crystal & space group & system & experiment & functional & result \\
\hline
C₁₈H₁₀Cl₂ & P1̄ & at a pressure of 2 GPa & - & rev-vdW-DF2 & directionally averaged hole effective mass (harmonic mean) 2.311 m₀ \\
O₇Si₂Y₂ & Fd3̄m & - & O7Si2Y2 (C2/m): shear modulus = 65 GPa, Young's modulus = 170 GPa & PBEsol & directionally averaged hole effective mass (harmonic mean) 1.448 m₀; polycrystalline shear modulus in the Voigt-Reuss-Hill approximation 140.2 GPa; Young's modulus (Voigt–Reuss–Hill average) 351.0 GPa; second-order elastic constant C11 427.6 GPa; second-order elastic constant C12 139.3 GPa \\